Calculated properties

According to PBEsol, orthorhombic As<sub>2</sub>SSc<sub>3</sub> in Immm ((100) biaxial strain, ε = -2%) (remark: without LO-TO splitting) has a highest optical phonon frequency at Γ of 315 cm⁻¹. At the r²SCAN level, Ca2RuH6 in Fm-3m shows a highest zone-center phonon frequency of the computed cell of 1858 cm⁻¹. At the PBEsol level, trigonal CsF<sub>6</sub>RbTe in P3 (remark: without LO-TO splitting) shows a highest optical phonon frequency at Γ of 505 cm⁻¹. At the MS1 level, Cd2Ge2P3Sb in C2 shows a calculated E<sub>g</sub> (direct) of 0.684 eV. At the PBEsol level, tetragonal magnesium boronitride (Mg<sub>3</sub>BN<sub>3</sub>) in P4/mmm (-1.2% uniaxial strain parallel to [001]) (remark: without LO-TO splitting) shows a highest optical phonon frequency at Γ of 1751 cm⁻¹. At the HISS+SOC level, CsRbCa2AsSb in P4mm shows a calculated band gap of 2.22 eV. At the WC level, NbPtAl2 in P4/mmm shows an average volume per atom of 15.4 Å³ per atom. According to LDA, tetragonal AgAs<sub>2</sub>Ga<sub>3</sub>Se<sub>2</sub> in P-4m2 has an average volume per atom of 23.1 Å³ per atom. At the PBEsol level, W2RhNi in Pmm2 shows a Hill-averaged Poisson ratio of 0.307, a longitudinal wave velocity of the polycrystalline aggregate of 5.486 km s⁻¹, an aggregate shear-wave velocity V<sub>S</sub> of 2.893 km s⁻¹ and a Debye temperature (elastic) of 402.0 K. At the HSE06 level, orthorhombic CuIrZr in Cmcm shows a formation enthalpy of -0.67 eV atom⁻¹. According to r²SCAN, rhombohedral KRhSe<sub>2</sub> in R3m ((0001) biaxial strain, ε = -1.5%) has a lowest optical phonon frequency at Γ (imaginary shown as negative) of 102.6 cm⁻¹. At the HSEsol level, orthorhombic titanium trisulphide (TiS<sub>3</sub>) in Cmcm (+1.5% biaxial strain parallel to (010), zero out-of-plane strain) shows a calculated E<sub>g</sub> (direct) of 1.001 eV. In experiments on unstrained TiS3 (P21/m), the optical gap is 1.0 eV (rounded literature value).